r²SCAN+rVV10 run on ordered Ga0.5Al0.5BN2 (space group P3m1, no. 156) finished: average electron effective mass = 0.41 m0
DFT-PBE run on ordered Hf0.5Ti0.5O2 (space group Cm, no. 8) (remark: doubtful) finished: average electron effective mass = 9.14 m0
DFT-PBEsol run on cubic perovskite calcium titanate, at 1.5 GPa finished: volume per atom = 11.3 Å3/atom [expt.: CaTiO3 (Pnma) at ambient pressure: volume = 11.18 Å³/atom (diffraction)]
DFT-PBE run on BeSc2P2S (space group P-6m2), at 6 GPa finished: volume per atom = 19.7 Å3/atom
LAK run on Se (selenium) (space group Pm-3m, no. 221) (remark: doubtful) finished: ⟨vF⟩ = 16.83 10⁵ m/s
PET-OMat-S (machine-learned potential) run on zirconium silver carbide (Zr2AgC) (space group P63/mmc, no. 194), +1% biaxial strain in the (0001) plane finished: volume per atom = 17.6 Å3/atom
DFT (LDA) run on ordered Sr0.5Ca0.5TiO3 (space group P4/mmm, no. 123) finished: computed band gap = 1.72 eV
SevenNet-0 (machine-learned potential) run on palladium tungsten telluride (PdWTe4) (space group P-3m1, no. 164) (remark: doubtful: it includes the strain energy of another functional's geometry) finished: E_form = -0.24 eV atom⁻¹
PET-OMat-S (machine-learned potential) run on AgF (silver(I) fluoride) (space group Pm-3m, no. 221) (remark: without LO-TO splitting) finished: highest optical phonon frequency at Γ = 124 cm⁻¹ [expt.: AgF (Fm-3m): zone-centre TO phonon = 176 cm⁻¹ (low temperature)]
rev-vdW-DF2 run on NbO2 (niobium dioxide) (space group I41/amd, no. 141), +1% uniaxial strain along [110] finished: electronic density of states near the Fermi level (within about 0.2 eV) = 0.252 states/eV per atom
DFT (LDA) run on Ge3C2 (space group Imm2, no. 44), at 4 GPa finished: volume per atom = 13.3 Å3/atom
DFT-r2SCAN run on cubic BaZrO3 (space group Pm-3m), at 5 GPa finished: computed smallest direct gap = 3.996 eV [expt.: BaZrO3 (cubic perovskite, Pm-3m) at ambient pressure: smallest direct gap = 5.3 eV (Gamma-Gamma)]
DFT-r2SCAN run on SiO2 (silica) (space group C2, no. 5) finished: average electron effective mass = 0.58 m0 [expt.: SiO2 (amorphous): electron mass = 0.5 m_e (film, tunnelling effective mass, thermally grown thin oxide, Fowler-Nordheim tunnelling)]
DFT-PBE run on intermetallic Mo3TaCo12 (space group R-3m, no. 166) finished: electronic density of states near the Fermi level (within about 0.4 eV) = 0.907 states/eV per atom
PBE+D3 run on potassium sodium silver iodide (KNaAgI3) (space group Pmm2, no. 25) (remark: doubtful; without LO-TO splitting) finished: highest optical phonon frequency at Γ = 311 cm⁻¹
revPBE run on rhombohedral BTO, -1.6% uniaxial strain along [0001] finished: computed smallest direct gap = 2.562 eV [expt.: unstrained BaTiO3 (P4mm): smallest direct gap = 3.05 eV (298 K, optical absorption)]
DFT-PBEsol run on tin cadmium zinc oxide (SnCdZn2O4) (space group Pm, no. 6) finished: D_calc = 6.419 g/cc, average nearest-neighbor distance ⟨dNN⟩ = 2.028 Å, length of lattice vector a = 5.563 Å, b = 3.394 Å, c = 5.871 Å, ∠(a, c) of the conventional cell = 96.44 deg
HSE06@PBE run on MgCd3S2Se2 (space group Cm), -1% biaxial strain in the (001) plane finished: computed band gap = 1.92 eV
DFT-PBEsol run on CdSnO3 (cadmium metastannate) (space group R32, no. 155), +2.25% uniaxial strain along [1-100], other dimensions held finished: average electron effective mass = 0.14 m0
DFT-PBEsol run on ordered Mg1.5Zn0.5SnO4 (space group R-3m, no. 166), +0.8% uniaxial strain along [0001] finished: E_strain = 0.453 meV atom⁻¹, axial stress under uniaxial loading (tensile positive) = 1.804 GPa
DFT-PBEsol run on ilmenite-type SnMnO3 (space group R-3, no. 148), at 7.5 GPa finished: length of lattice vector a = 5.307 Å, c = 14.03 Å, D_calc = 6.455 g/cc, average nearest-neighbor distance ⟨dNN⟩ = 2.037 Å, minimum first-shell distance around Mn = 2.056 Å, longest Mn bond length in the first coordination shell = 2.259 Å [expt.: SnMnO3 (R-3) at ambient pressure: a = 5.359, c = 14.505 Å (diffraction)]
rev-vdW-DF2 run on ZnSnO2 (space group P4mm), at 4 GPa finished: volume change = -12.77 %
HSE06@PBE run on hafnium zirconium oxide (Hf2ZrO6) (space group Immm, no. 71) finished: computed smallest direct gap = 5.446 eV
DFT-PBEsol run on ordered InP0.75As0.25 (space group R3m, no. 160), +2% biaxial strain in the (0001) plane, other dimensions held finished: E_strain = 9.474 meV atom⁻¹, mean in-plane normal stress in the tension-positive convention = 2.797 GPa